formula & space group & system & method & result & measured \\
\hline
Th3B2C3 & P2/m & +1% uniaxial strain along [001] & DFT-r2SCAN & largest Th–ligand distance in the first coordination shell 3.080 angstrom; average transverse strain -0.187 % & - \\
TaCoAl$_{2}$ & Fmmm, #69 & +1.6% [010] uniaxial strain & PET-OMat-S (machine-learned potential) & V/N 14.9 Å³/atom & - \\
NiFe & Pmm2, #25 & - & DFT-r2SCAN & D(E) averaged from about 0.2 eV below to about 0.2 eV above E$_{F}$ 0.657 states/eV per atom; degree of spin polarisation around E$_{F}$ -58.63 %; largest local magnetic moment (spin contribution) 2.946 Bohr magnetons & Fe0.5Ni0.5 (alloy, Fm-3m): ordered moment = 2.6 μB (for Fe, neutron diffraction and magnetometry) \\
Zr$_{2}$HF & P-4m2, #115 & pressure: 6 GPa & DFT-PBEsol & theoretical energy band gap 0.00 eV & - \\
CrPS$_{4}$ & C2/m, #12 & ferromagnetic (110) sheets with alternating magnetization & optB88-vdW & theoretical energy band gap 1.14 eV & CrPS4 (C2/m): optical gap = 1.4 eV (optical absorption edge) \\
Sn$_{2}$SSe$_{3}$ & - & two-dimensional (2D) nanosheet & PBE0@PBE & VBM depth below vacuum 6.93 eV & - \\
φ-AgIn2 & I4/mcm & - & DFT-PBE & V/N 23.4 Å³/atom & volume = 22.17 Å³/atom (diffraction) \\
Zr$_{2}$AuCuSi$_{4}$ & P-4m2, #115 & - & PET-MAD-S 1.6 (machine-learned potential) & V/N 16.3 Å³/atom & - \\
La$_{2}$MnCoSi$_{2}$ & P-4m2, #115 & - & DFT-PBEsol & ΔH$_{f}$ -0.61 eV per atom & - \\
BiS$_{2}$ & C2/m, #12 & - & r2SCAN+D3(BJ) & theoretical E$_{g}$ (direct) 1.583 eV & - \\
Cu3Au-type Ni$_{3}$Mn & - & - & MACE-MPA-0 (machine-learned potential) & V/N 11.4 Å³/atom & volume = 11.60 Å³/atom (diffraction) \\
CsLiZnF$_{4}$ & P4/mmm, #123 & - & DFT-PBE & cell length a 4.108 angstrom; cell length c 7.117 angstrom; density 3.888 g/cm^3; mean nearest-neighbour (NN) spacing 2.202 angstrom & - \\